Simulation summary

| formula | symmetry | case | method | remark | result | measured |
|---|---|---|---|---|---|---|
| Ta2CrOs | P4/mmm | - | HISS | - | volume 15.1 Å³ per atom | - |
| PdPt4Ni3 | I4/mmm | - | EAM (force field) | - | lowest optical phonon at the zone centre (negative if imaginary) 78.02 cm⁻¹ | - |
| Mg2ScPd3 | P4/mmm | - | r2SCAN | - | density of states within about 0.2 eV of the Fermi level 0.446 states/eV per atom; elastic constant C44 48.64 GPa | - |
| C6Cl2N2S4 | P21/c | at 6 GPa | r2SCAN+D3(BJ) | - | lattice constant a 3.431 Å; lattice constant b 7.417 Å; lattice constant c 15.11 Å; density 2.619 g/cm³; mean distance to the nearest neighbour 1.484 Å; shortest distance from S to its first shell of neighbours 1.625 Å | C6Cl2N2S4 (P21/c): a = 3.85, b = 7.958, c = 15.528 Å (293 K, X-ray diffraction, on the paper's own axes) |
| Sc2Si4O11 | P-1 | 1.5 GPa | r2SCAN+D3(BJ) | doubtful | hole mass (harmonic mean over directions) 5.656 m_e | - |
| In8As7Sb | P-4m2 | +2.4% biaxial strain in the (001) plane | GAM | - | volume 32.7 Å³ per atom | - |
| Ag6HgGa | P4/mmm | - | HISS | - | calculated band gap 0.00 eV | - |
| Nb2Re7 | P-3m1 | - | HSE06 | doubtful: it includes the strain energy of another functional's geometry | formation energy -0.03 eV per atom | - |
| PbGe9 | I-4m2 | - | GFN1-xTB (tight binding) | - | volume 25.8 Å³ per atom | - |
| ZrNbP2 | P-6m2 | at 5 GPa | HSE12 | - | density of states within about 0.2 eV of the Fermi level 0.445 states/eV per atom; mean Fermi velocity 4.977 10⁵ m/s | - |
| MgPd4Zn3 | P4/mmm | - | PBEsol | - | formation energy -0.62 eV per atom | - |
| Ca3LaNP2 | Immm | - | HSE06 | - | calculated smallest direct gap 1.527 eV | - |
| Mg2Hg2S3Se | R3m | - | SCAN+rVV10 | - | hole mass (harmonic mean over directions) 0.254 m_e; median energy of the optical transitions 5.081 eV | - |
| Pt2ZnSn4 | R-3m | - | PET-OMAD-S (machine-learned potential) | - | lowest optical phonon at the zone centre (negative if imaginary) 44.73 cm⁻¹ | - |
| Pu4BiP3 | Pm-3m | - | PBEsol | - | density of states within about 0.2 eV of the Fermi level 3.632 states/eV per atom; spin polarisation near the Fermi level 98.24 %; shear modulus (Hill average) 46.97 GPa; Young's modulus (Hill average) 118.2 GPa; elastic constant C11 223.2 GPa; elastic constant C12 10.53 GPa | - |
| C2I4 | P21/c | 2 GPa | B1WC | - | calculated smallest direct gap 3.459 eV | - |
| TiNb6C2N5 | Imm2 | - | SevenNet-0 (machine-learned potential) | without LO-TO splitting | highest zone-center phonon frequency 560 cm⁻¹ | - |
| ZrAgGe | I4/mmm | - | OFR2 | - | density of states within about 0.2 eV of the Fermi level 0.273 states/eV per atom | - |
| PbSi4C4Sn | Cm | on the lattice of GeSi4C4Sn | r2SCAN | - | density of states within about 0.2 eV of the Fermi level 0.140 states/eV per atom | - |
| Pb3STeSe | C2/m | - | PBEsol | doubtful | hole mass (harmonic mean over directions) 0.105 m_e | - |
| Mo4NiGaC2 | P-6m2 | - | SevenNet-0 (machine-learned potential) | - | lowest optical phonon at the zone centre (negative if imaginary) 49.65 cm⁻¹ | - |
| orthorhombic MgSiN2 | Pna21 | - | PET-OMat-S (machine-learned potential) | - | volume 10.9 Å³ per atom | - |
| Ca6SO2Br6 | P-31m | lattice fixed to that of Ca6SO2Cl6 | HSE06+D3(BJ) | - | calculated smallest direct gap 4.652 eV; hole mass (harmonic mean over directions) 0.618 m_e; shear modulus (Hill average) 27.54 GPa; Young's modulus (Hill average) 71.47 GPa; elastic constant C11 96.30 GPa; elastic constant C12 40.60 GPa | - |
| Ca4ZnCd | P4/nmm | - | PET-MAD-S 1.6 (machine-learned potential) | without LO-TO splitting | highest zone-center phonon frequency 173 cm⁻¹ | - |
| RbAgCdS2 | P2/c | - | OFR2 | - | hole mass (harmonic mean over directions) 0.968 m_e | - |
| Ba3SrTa2O9 | P63/m | under biaxial strain of +2.4% in the (0001) plane | TM | - | calculated band gap 4.04 eV | - |
| SeO2 | P212121 | 2 GPa | HSE06+D3 | - | volume 13.8 Å³ per atom | SeO2 (P42/mbc) at ambient pressure: volume 14.75 Å³/atom (286 K, diffraction) |
| IrTe6Br3 | R-3c | -0.75% uniaxial strain along [0001] | rev-vdW-DF2 | - | hole mass (harmonic mean over directions) 0.664 m_e; energy relative to the unstrained cell 0.303 meV/atom; uniaxial stress, positive in tension -0.387 GPa | - |
| C18H14O2Se2 | P-1 | +3% biaxial strain parallel to (001), zero out-of-plane strain | r2SCAN+D4 | - | energy relative to the unstrained cell 1.669 meV/atom; mean in-plane stress, positive in tension 0.710 GPa | - |
| delta-Ni2Al3 | - | - | PET-OMat-S (machine-learned potential) | - | volume 13.8 Å³ per atom | - |
| LaSn2BiO6 | R-3 | - | PBE0@PBE | - | calculated band gap 2.89 eV | - |
| Np2Pt2In | P4/mbm | - | r2SCAN | not the ground state; doubtful: it includes the strain energy of another functional's geometry | formation energy -0.91 eV per atom | - |